First-principles data

crystal; space group; case; method; remark; result; experiment
TlMoOI4; P1; neutral I vacancy (site 2 of 2), cell size N_atoms = 28; HISS; not the ground state; "calculated largest spacing between adjacent energy levels near the Fermi level 1.473 eV; calculated HOMO-LUMO gap 1.473 eV; total magnetic moment per cell 5 Bohr magnetons; largest on-site spin moment 1.052 Bohr magnetons"; -
keatite (SiO2); P43212; neutral O vacancy (site 1 of 3), 36-atom cell; PBEsol; -; "calculated largest spacing between adjacent energy levels near the Fermi level 5.355 eV; calculated HOMO-LUMO gap 5.355 eV"; undoped SiO2 (quartz, P3121): band gap = 9.0 eV (approximate)
Cs2P2MnSe6; P2_1/c; As at the Se position (site 2 of 3), with 8.33% arsenic; r2SCAN; -; "calculated largest spacing between adjacent energy levels near the Fermi level 0.776 eV; calculated HOMO-LUMO gap 0.776 eV"; undoped Cs2P2MnSe6 (P21/c): band gap = 2.19 eV (powder, 295 K, diffuse reflectance)
ramsdellite TiO2; Pnma; As at the O position (site 1 of 2), 1/16 substitution; HSE06; -; "calculated largest spacing between adjacent energy levels near the Fermi level 0.823 eV; calculated HOMO-LUMO gap 0.627 eV; total magnetic moment per cell 1 Bohr magnetons; largest on-site spin moment 0.428 Bohr magnetons"; undoped TiO2 (phase not stated): band gap = 3.0 eV (298 K)
Zn2MgS3; I-4m2; -; HSE06; -; "calculated largest spacing between adjacent energy levels near the Fermi level 3.663 eV; calculated HOMO-LUMO gap 3.663 eV"; -
BiInTe2; R3m; Tl at the In position, 1/7 substitution; PBE0-1/3+SOC; -; "calculated largest spacing between adjacent energy levels near the Fermi level 1.145 eV; calculated HOMO-LUMO gap 1.145 eV"; -
AlGa6N7; R3m; Ge at the Ga position (site 5 of 6), with 5.56% germanium; MGGAC; -; "calculated largest spacing between adjacent energy levels near the Fermi level 2.271 eV; calculated HOMO-LUMO gap 0.000 eV"; -
CuAu-type InCuS2; -; Zn at the In position, 1/8 substitution; HSE06; -; "calculated largest spacing between adjacent energy levels near the Fermi level 1.286 eV; calculated HOMO-LUMO gap 0.000 eV"; undoped InCuS2 (chalcopyrite, I-42d): band gap = 1.54 eV (298 K)
hexagonal Mg3BN3; -; W at the Mg position (3-fold site), 1/24 substitution; HSE06; doubtful: the moment doesn't fit the electron count, so bands are partly filled on this k-mesh; "calculated largest spacing between adjacent energy levels near the Fermi level 1.466 eV; calculated HOMO-LUMO gap 0.000 eV; total magnetic moment per cell 1 Bohr magnetons; largest on-site spin moment 0.691 Bohr magnetons"; -
Pb8S5SeTe2; P2/m; neutral Pb vacancy (next to 3 S, 2 Se and 1 Te), 32-atom cell; HSE06; -; "calculated largest spacing between adjacent energy levels near the Fermi level 0.986 eV; calculated HOMO-LUMO gap 0.000 eV"; -
Co2Rb5O4; P-1; -; LDA; doubtful; calculated largest spacing between adjacent energy levels near the Fermi level 0.223 eV; -
PdKRbBr4; Pmmm; neutral antisite K on the Rb sublattice, cell size N_atoms = 28; r2SCAN; -; "calculated largest spacing between adjacent energy levels near the Fermi level 1.958 eV; calculated HOMO-LUMO gap 1.498 eV"; -
SrAl6HfO12; C2; neutral O vacancy (site 2 of 6), 40-atom cell; r2SCAN; -; "calculated largest spacing between adjacent energy levels near the Fermi level 3.026 eV; calculated HOMO-LUMO gap 3.026 eV"; -
Mg2C; Fm-3m; Y substituting for Mg, 1 in 32; HSE06; doubtful: a missing or small moment may come from starting with too little spin, or none; "calculated largest spacing between adjacent energy levels near the Fermi level 1.399 eV; total magnetic moment per cell 0.000 Bohr magnetons; largest on-site spin moment 0.000 Bohr magnetons"; -
Cd2HgSeTe2; C2; Sb substituting for Te, 1 in 8; HSE06; -; "calculated largest spacing between adjacent energy levels near the Fermi level 0.604 eV; calculated HOMO-LUMO gap 0.000 eV"; -
W5S7Se3; Cm; -; optB88-vdW; -; "calculated largest spacing between adjacent energy levels near the Fermi level 1.034 eV; calculated HOMO-LUMO gap 1.034 eV"; WS1.4Se0.6 (alloy, P63/mmc): optical gap = 1.81 eV (1 layer, micro-photoluminescence peak)